| Crystal | Symmetry | Theory | Result | lab value |
|---|---|---|---|---|
| Mg$_{2}$P$_{2}$Se$_{6}$ | C2/m, #12 | HSE06 | calculated smallest direct gap 3.03 eV; calculated SOC-corrected band gap 3.02 eV; D$_{calc}$ 3.61 g/cm3; E$_{compound}$ − E$_{competing}$ phases -94 meV atom⁻¹ | - |
| RuInSi2P5 | P1 | r2SCAN | calculated smallest direct gap 1.37 eV | - |
| WO$_{2}$(SO$_{4}$) | P2$_{1}$/c, #14 | HSE06+D3 | calculated smallest direct gap 3.83 eV; calculated SOC-corrected band gap 3.80 eV; D$_{calc}$ 4.92 g/cm3; E$_{compound}$ − E$_{competing}$ phases 3 meV atom⁻¹ | - |
| MgCoCrO4 | Imma | HSE06 | calculated smallest direct gap 3.61 eV | - |
| GaAlO$_{3}$ | R3c, #161 | r2SCAN | calculated smallest direct gap 4.89 eV | GaAlO3 (alloy, R-3c): band gap = 6.45 eV (film, XPS energy-loss onset) |
| Na$_{3}$LiMo$_{6}$Se$_{8}$ | P-1, #2 | HSE06 | calculated smallest direct gap 1.92 eV; calculated SOC-corrected band gap 1.81 eV | - |
| wolframite-type gallium tantalate | - | HSE06 | calculated smallest direct gap 5.41 eV; calculated SOC-corrected band gap 5.20 eV; D$_{calc}$ 8.22 g/cm3; E$_{compound}$ − E$_{competing}$ phases 9 meV atom⁻¹ | band gap = 4.61 eV (powder, diffuse reflectance) |
| BiInO4 | P2/c | HSE06 | calculated smallest direct gap 1.11 eV | - |
| Sr$_{3}$AlHO$_{4}$ | I4/mcm, #140 | HSE06 | calculated smallest direct gap 6.06 eV | - |
| Li$_{4}$MgCdAs$_{2}$Te | P3m1, #156 | r2SCAN+rVV10 | calculated smallest direct gap 1.46 eV | - |
| Li$_{2}$CdGeSe$_{4}$ | Pmn2$_{1}$, #31 | HSE06 | calculated smallest direct gap 2.51 eV; calculated SOC-corrected band gap 2.40 eV | Li2CdGeSe4 (Pna21): band gap = 2.5 eV (powder, diffuse reflectance) |
| Mn3(PO4)2 | P21/c | HSE06 | calculated smallest direct gap 4.89 eV; D$_{calc}$ 3.66 g/cm3; E$_{compound}$ − E$_{competing}$ phases -29 meV atom⁻¹ | Mn3(PO4)2 (phase not stated): density = 3.798 g/cm³ (X-ray cell) |
| BeZn2Si3As6 | I-42d | HSE06 | calculated smallest direct gap 1.71 eV | - |
| rhombohedral boron monosulfide | - | HSE06 | calculated smallest direct gap 4.29 eV | - |
| Ba$_{4}$TiTe$_{2}$O$_{12}$ | R-3m, #166 | HSE06 | calculated smallest direct gap 3.66 eV; calculated SOC-corrected band gap 3.51 eV | - |
| CsLiO | Cmce, #64 | optB86b-vdW | calculated smallest direct gap 2.52 eV | - |
| KAgZnSiO$_{4}$ | Pc, #7 | HSE06 | calculated smallest direct gap 3.76 eV; calculated SOC-corrected band gap 3.25 eV; D$_{calc}$ 4.58 g/cm3; E$_{compound}$ − E$_{competing}$ phases 31 meV atom⁻¹ | - |
| Mg$_{3}$Sc$_{6}$Zr$_{2}$Te$_{14}$Se$_{2}$ | R3m, #160 | HSE06 | calculated smallest direct gap 0.80 eV | - |
| LaWB4 | Pbam | HSE06 | calculated smallest direct gap 0.50 eV | - |
| nickel aluminate spinel | - | r2SCAN | calculated smallest direct gap 1.55 eV | - |
| LiCuCdSiS4 | No. 82 | HSEsol | calculated smallest direct gap 3.27 eV; calculated SOC-corrected band gap 3.21 eV; D$_{calc}$ 3.64 g/cm3; E$_{compound}$ − E$_{competing}$ phases 24 meV atom⁻¹ | - |
| SrGeSi5N8 | Cm | HSE06 | calculated smallest direct gap 4.91 eV; calculated SOC-corrected band gap 4.63 eV; D$_{calc}$ 3.80 g/cm3; E$_{compound}$ − E$_{competing}$ phases 32 meV atom⁻¹ | - |
| Co$_{3}$Mn$_{4}$O$_{14}$ | R3, #146 | r2SCAN+U+rVV10 | calculated smallest direct gap 1.58 eV | - |
| Cs$_{3}$TiS$_{3}$ | C2/m, #12 | HSE06 | calculated smallest direct gap 1.32 eV; calculated SOC-corrected band gap 1.25 eV | - |
| NaMn$_{2}$FeO$_{6}$ | Pnma, #62 | PBE0 | calculated smallest direct gap 3.68 eV; D$_{calc}$ 4.72 g/cm3 | - |
| LiMnCrO$_{4}$ | P4$_{1}$22, #91 | r2SCANh | calculated smallest direct gap 3.14 eV; D$_{calc}$ 4.37 g/cm3; E$_{compound}$ − E$_{competing}$ phases -39 meV atom⁻¹ | - |
| BaBeTe$_{2}$ | I-42d, #122 | HSE06 | calculated smallest direct gap 1.56 eV; calculated SOC-corrected band gap 1.48 eV | - |
| Ca3AgAlAs2Se2 | P21/c | HSE06 | calculated smallest direct gap 1.84 eV; calculated SOC-corrected band gap 1.76 eV; D$_{calc}$ 4.35 g/cm3; E$_{compound}$ − E$_{competing}$ phases 9 meV atom⁻¹ | - |
| Sc2Ti2O7 | Fd-3m | HSE06 | calculated smallest direct gap 4.00 eV | - |
| n = 2 Ruddlesden–Popper Sr$_{3}$Ti$_{2}$O$_{7}$ | - | HSE06 | calculated smallest direct gap 3.73 eV; calculated SOC-corrected band gap 3.44 eV | band gap = 3.44 eV (powder, 295 K, diffuse reflectance) |
| Mg$_{2}$CdZnS$_{4}$ | Pmn2$_{1}$, #31 | HSE06 | calculated smallest direct gap 3.55 eV | - |
| SrMg$_{2}$AlN$_{3}$ | Pbca, #61 | r2SCAN | calculated smallest direct gap 2.44 eV | - |